| Formula | Space group | System | Theory | Calculated bandgap energy [eV] | experiment |
|---|---|---|---|---|---|
| Ba2BO3Br | P321, trigonal | - | HSE06 | 4.16 | - |
| PdSe2 | Pa-3, cubic | under 5 GPa pressure | PBEsol | 0.00 | PdSe2 (distorted pyrite-type orthorhombic, Pbca) at ambient pressure: band gap 0.4 eV |
| ordered In0.5Ga0.5Bi | C2/m, monoclinic | - | SOGGA | 0.00 | - |
| SiO2 | P6322, hexagonal | - | HSE06 | 7.32 | SiO2 (phase not stated): band gap 9.0 eV (indirect) |
| CsCl-type SrTe | Pm-3m, cubic | under 3 GPa pressure | TPSS | 0.38 | SrTe (Fm-3m) at ambient pressure: smallest direct gap 3.6 eV (optical spectroscopy) |
| Ti3Se4Te2 | C2/m, monoclinic | constrained to the Hf3Se4Te2 lattice | rev-vdW-DF2 | 0.00 | - |
| B1 GaSb | - | - | MN12-SX | 0.00 | GaSb (zincblende, F-43m): band gap 0.7 eV (300 K) |
| ZnCu2SiSSe3 | Cc, monoclinic | - | B3LYP | 1.97 | - |
| WC | P4/nmm, tetragonal | biaxially strained by +2.25% in the (100) plane | MS2 | 0.00 | unstrained WC (P-6m2): band gap 0 eV (a metal, no gap) |
| Ta2Ti | P63/mmc, hexagonal | - | PBEsol | 0.00 | - |
| ZnCu2GeTe3Se | Cm, monoclinic | ordered P1 structure with 50% unlike-atom pairs | BEEF-vdW | 0.00 | - |
| ordered CuGaSe1.75Te0.25 | P3m1, trigonal | - | HSE06+D3(BJ) | 0.00 | - |
| SnTaS2Se2 | P-3m1, trigonal | - | r2SCAN+rVV10 | 0.00 | - |
| Al4NiCo2 | R-3m, rhombohedral | - | HSE06 | 0.00 | - |
| SnAg2CaSe4 | I-42m, tetragonal | constrained to the CaAg2SnS4 lattice | r2SCAN | 1.22 | - |
| MoNbC2 | P-6, hexagonal | - | HSEsol | 0.00 | - |